First-principles data

1. HfZrC2 (space group R-3m), neutral Hf vacancy, 28-atom cell, from the pure elements: DFT-r2SCAN ΔEf 9.8 eV
2. LuYO3 (space group P3m1): BLYP calculated E_gap 4.3 eV
3. ordered Mg0.2Zn0.8O (space group I4/mmm): DFT-PBEsol calculated minimum direct band gap 2.465 eV; vs experimental value: Mg0.2Zn0.8O (alloy, Fm-3m): smallest direct gap 4.73 eV (film, abstract says band gap)
4. Ca2Mg2CdO5 (space group Immm): DFT-HSE06 calculated E_gap 3.6 eV
5. ordered Ta0.5Nb0.5Te4 (space group P422): DFT-PBEsol (remark: doubtful: the cell and its end members may not have kept one structure) formation energy referenced to the P4/mcc phases of TaTe4 and NbTe4 -0.856 meV per atom
6. Mn (space group Fm-3m), (111) surface plane, 10.1 Å thin film: DFT-PBE (remark: doubtful) surface energy per unit area 2.6 J m⁻²
7. ordered YSc0.5Ga0.5N2 (space group R3m), (11-20) surface plane, 4.9 Å thin film: r2SCAN+rVV10 calculated E_gap 0.6 eV
8. ordered Sn0.5Si0.125Ge0.375O2 (space group Imm2): DFT-HSE06 calculated E_gap 2.8 eV